| formula | symmetry | system | measured | functional | remark | result |
|---|---|---|---|---|---|---|
| ordered Sc0.5Ga0.5N | P3m1, trigonal | - | - | rSCAN | - | calculated direct gap Eg,dir 2.964 eV |
| PbTiO3 | R3m | - | - | HSE06 hybrid DFT | - | calculated direct gap Eg,dir 3.696 eV |
| magnesium monoxide | Fm-3m, cubic | +2.4% biaxial strain parallel to (001) | unstrained MgO (rocksalt, Fm-3m): highest zone-centre phonon 401 cm⁻¹ (powder, IR absorption) | PBEsol+D3(BJ) | without LO-TO splitting | highest phonon wavenumber at q = 0 (without LO–TO splitting) 462 cm-1 |
| SnCdO2 | - | nanosheet | - | DFT (PBE) | - | average nearest-neighbor distance 2.232 angstrom; distance between the outermost atomic planes 1.741 angstrom; unit cell dimension a 4.163 angstrom; ⟨d⟩ from the Cd site to its 4 NNs 2.204 angstrom |
| Co2Pd2Mn | R3m, rhombohedral | - | - | LAK | - | magnetic moment 1.68 μB per atom |
| MnFeCu3Ni3 | P-4m2, tetragonal | - | - | DFT (PBEsol) | - | mass per unit volume 8.851 g/cc; average nearest-neighbor distance 2.498 angstrom; unit cell dimension a 3.549 angstrom; cell length c 7.112 angstrom; ⟨d⟩ from the Cu site to its 12 NNs 2.508 angstrom |
| Ga5AlP6 | C222 | -1.2% biaxial strain in the (001) plane | - | PBEsol+D3(BJ) | - | calculated band gap Eg 1.36 eV |
| ordered Sc1.5Al1.5YN4 | Cm, monoclinic | -0.8% biaxial strain parallel to (010) | - | PET-OMat-S+D3(BJ) (machine-learned potential) | - | atomic volume 11.1 A^3/atom |
| PtPb4 | Ccce, orthorhombic | using the PtSn4 cell parameters | - | revTPSS | doubtful | average DOS within approximately ±0.4 eV of the Fermi level 0.354 states/eV per atom |
| cubic molybdic oxide | - | - | MoO3 (orthorhombic, Pnma): density 4.692 g/cm³ | DFT (PBE) | - | mass per unit volume 4.291 g/cc; average nearest-neighbor distance 1.910 angstrom; unit cell dimension a 3.819 angstrom; ⟨d⟩ from the Mo site to its 6 NNs 1.910 angstrom |
| ordered InAs0.5P0.5 | P-4m2, tetragonal | -1.2% biaxial strain parallel to (001) | - | r2SCAN meta-GGA | - | atomic volume 26.8 A^3/atom |
| TiMo3C4 | C2/m, monoclinic | +1% biaxial strain parallel to (001) | - | WC | - | average DOS within approximately ±0.2 eV of the Fermi level 0.435 states/eV per atom |
| Ta2NbSi6 | C222, orthorhombic | under uniaxial strain of +1.2% in the [010] direction | - | DFT-LDA | - | average DOS within approximately ±0.2 eV of the Fermi level 0.344 states/eV per atom |
| NiFe | Pmmn, orthorhombic | -1% biaxial strain parallel to (001) | - | DFT (PBEsol) | - | longest Fe–neighbour distance in the first coordination sphere 2.600 angstrom; perpendicular strain ε⊥ along the (001) normal 0.925 % |
| ordered Ga0.6Al0.4Sb | Imm2, orthorhombic | - | Ga0.6Al0.4Sb (alloy, F-43m): band gap 1.16 eV (300 K, cast ingot, p-type 8.6e17 to 2.8e18 cm-3, optical) | DFT (PBEsol) | - | calculated direct gap Eg,dir 0.500 eV |
| W2MoSi6 | Fmmm | -0.8% uniaxial strain along [010] | - | DFT (PBE) | - | strain energy 1.417 meV per atom; uniaxial stress σ (positive in tension) -4.051 GPa |
| Cd2ZnTe3 | I-4m2, tetragonal | under uniaxial strain of -1% in the [001] direction | - | bond-order (force field) | - | strain energy 0.333 meV per atom; uniaxial stress σ (positive in tension) -0.334 GPa |
| PtCu5 | C2/m | -0.5% uniaxial strain along [001] | - | PET-OMAD-S (machine-learned potential) | - | strain energy 0.100 meV per atom; uniaxial stress σ (positive in tension) -0.534 GPa |
| YNbCS | R3m | on the lattice of ScNbCS | - | r2SCAN meta-GGA | - | average DOS within approximately ±0.2 eV of the Fermi level 0.247 states/eV per atom; mean Fermi velocity ⟨vF⟩ 3.880 10⁵ m/s |
| AlBN2 | P3m1, trigonal | - | - | DFT (PBEsol) | - | softest optical mode frequency at q = 0 (negative if unstable) 117.8 cm-1; orientationally averaged electronic relative permittivity εr,∞ 4.883; n_avg (long-wavelength limit, mean over directions) 2.210; birefringence (ne − no) 0.009 |
| HgZn2SeTe2 | P3m1, trigonal | -3.6% biaxial strain parallel to (0001) | - | PBEsol+D3(BJ) | - | strain energy 19.83 meV per atom; average in-plane normal stress (+ tensile, − compressive) -3.336 GPa |
| ScNbO4 | Cmmm | - | - | AM05 | - | atomic volume 12.0 A^3/atom |
| TiWN2 | P4/mmm, tetragonal | - | - | DFT (PBEsol) | - | average DOS within approximately ±0.2 eV of the Fermi level 0.502 states/eV per atom; mean Fermi velocity ⟨vF⟩ 6.520 10⁵ m/s |
| PtHgO2 | P21/c | -2% uniaxial strain along [010] | - | DFT (PBEsol) | - | unit cell dimension a 5.072 angstrom; unit cell dimension b 4.374 angstrom; cell length c 5.440 angstrom; mass per unit volume 11.99 g/cc; average nearest-neighbor distance 2.029 angstrom; d_min(O–first shell) 1.993 angstrom |
| ordered Ga0.75Al0.25P | Pmm2, orthorhombic | applied [100]–[010] shear of +3.38% | - | PBE0@PBE | - | calculated direct gap Eg,dir 2.852 eV |
| Fe5Co3 | Cmmm, orthorhombic | -1.5% biaxial strain parallel to (001) | - | DFT (PBE) | - | unit cell dimension a 2.788 angstrom; unit cell dimension b 3.976 angstrom; cell length c 16.22 angstrom; mass per unit volume 8.425 g/cc; average nearest-neighbor distance 2.428 angstrom; d_min(Fe–first shell) 2.428 angstrom |
| delafossite YCuO2 | R-3m, rhombohedral | under uniaxial strain of -0.5% in the [0001] direction | - | DFT (PBE) | - | strain energy 0.244 meV per atom; uniaxial stress σ (positive in tension) -0.998 GPa |
| LaGa6 | P4/nbm, tetragonal | - | a = 6.104, c = 7.705 Å (X-ray diffraction) | DFT (PBEsol) | - | mass per unit volume 6.764 g/cc; average nearest-neighbor distance 2.581 angstrom; unit cell dimension a 5.976 angstrom; cell length c 7.662 angstrom; mean first-shell distance at the Ga site 2.576 angstrom |
| Sc2GeSiO7 | Cm, monoclinic | +0.8% biaxial strain parallel to (010) | - | DFT (PBE) | - | strain energy 0.975 meV per atom; average in-plane normal stress (+ tensile, − compressive) 1.713 GPa |
| AgTl2CoF6 | C2/m | - | - | r2SCAN meta-GGA | - | largest local spin magnetic moment μ_spin 2.960 Bohr magnetons |
| ordered Sc0.5Al0.5N | C2/m, monoclinic | - | - | DFT (PBEsol) | - | mass per unit volume 3.616 g/cc; average nearest-neighbor distance 1.973 angstrom; unit cell dimension a 10.51 angstrom; unit cell dimension b 3.468 angstrom; cell length c 6.173 angstrom; β (conventional cell) 125.3 ° |
| sigma-Ta2Al | P42/mnm | at 5 GPa | - | r2SCAN meta-GGA | - | average DOS within approximately ±0.4 eV of the Fermi level 0.558 states/eV per atom |